First-principles data

Calculations on BaSe (P63/mmc) with r2SCAN meta-GGA yield a calculated minimum direct energy gap of 2.357 eV. Experimentally, BaSe (NaCl type, Fm-3m) has a smallest direct gap of 3.66 eV (single crystal, 2 K, direct gap at X point). Calculations on In2AlN3 (P-3m1, #164) (ε_biax = -1.6% in the (0001) plane) with SCAN yield a calculated minimum direct energy gap of 1.672 eV. Calculations on Ba2SrPbPt2O6 (Cm, #8) (ε_biax = +1.6% in the (010) plane) with AM05 yield a calculated minimum direct energy gap of 0.962 eV. Calculations on RbNaCa2AsSb (P4mm, #99) with HSE06 hybrid DFT yield a calculated minimum direct energy gap of 1.559 eV. Calculations on GaAl2N3 (I-4m2, #119) (+1.6% [100] uniaxial strain) with B3LYP yield a calculated minimum direct energy gap of 4.992 eV. In experiments on GaAl2N3 (alloy, P63mc), the band gap is 4.87 eV (film, optical transmittance and reflectance). With DFT (PBEsol), we obtain for Ba3Sc4O9 (R3, #146) (in the Ba3Lu4O9 lattice) a calculated minimum direct energy gap of 3.400 eV. Calculations on PbZn3S4 (P-43m) with GW (G₀W₀@HSE06) yield a calculated minimum direct energy gap of 2.931 eV. With DFT-LDA, we obtain for 3C-SiC a calculated minimum direct energy gap of 4.586 eV. In the lab, SiC (F-43m) shows a smallest direct gap of 6.0 eV (3C, 298 K). Calculations on KBiF4 (P4/mmm) with M11-L yield a calculated minimum direct energy gap of 4.979 eV. With r2SCAN meta-GGA, we obtain for AgCu3O2 (P2, #3) (in the InCu3O2 lattice) a calculated minimum direct energy gap of 0.511 eV. Calculations on Zn5S2SeTe2 (Cm, #8) (ε_biax = -2% in the (001) plane) with DD-r2SCANH+SOC yield a calculated minimum direct energy gap of 2.235 eV. Calculations on Rb2RuO2Cl4 (I4/mmm, #139) (in the Cs2RuO2Cl4 lattice) with DD-RSH-CAM yield a calculated minimum direct energy gap of 5.481 eV.